DFT results

Crystal	Symmetry	Case	Functional	Remark	Calculated band gap E_g [eV]	expt.
low quartz (O2Si)	-	-	LDA	-	6.07	band gap = 9.0 eV (quartz, approximate)
hexagonal B2Nb	#191	lattice parameters set to ZrB2 values	rev-vdW-DF2	-	0.00	unstrained B2Nb (AlB2 type, P6/mmm): band gap = 0 eV (a metal, no gap)
hexagonal GeSb4Te7	P-3m1	-2% biaxial strain in the (0001) plane	LDA	doubtful: the gap is so narrow that the bands may be crossed or inverted	0.07	GeSb4Te7 (amorphous): optical gap = 0.5 eV (film, optical transmission)
trigonal O4SiTi	#164	-	GGA-PBE	-	3.28	-
hexagonal InS	#187	-	LDA	-	0.49	InS (Pnnm): band gap = 1.9 eV (single crystal, 300 K, optical measurements)
tetragonal CNNbTa	#123	(001) plane strained biaxially by +1.2%	LDA	-	0.00	-
Ta	Im-3m	+4.5% biaxial strain in the (110) plane, other dimensions held	LDA	-	0.00	unstrained Ta (Im-3m): band gap = 0 eV (a metal, no gap)
LiPtF6	R-3	+0.75% biaxial strain in the (0001) plane	rSCAN	-	0.00	-
tetragonal AlBiO3	#99	-	HSE06@PBE	-	3.01	-
monoclinic AgAuSn3	#5	uniaxial ε_[100] = +4.5%, ε_⊥ = 0	r²SCAN	-	0.00	-
GaAl7	Cmmm	-	GGA-PBE	-	0.00	-
orthorhombic ordered Mg0.5Zn1.5SnO3	#25	under 6 GPa pressure	vdW-DF	-	0.00	-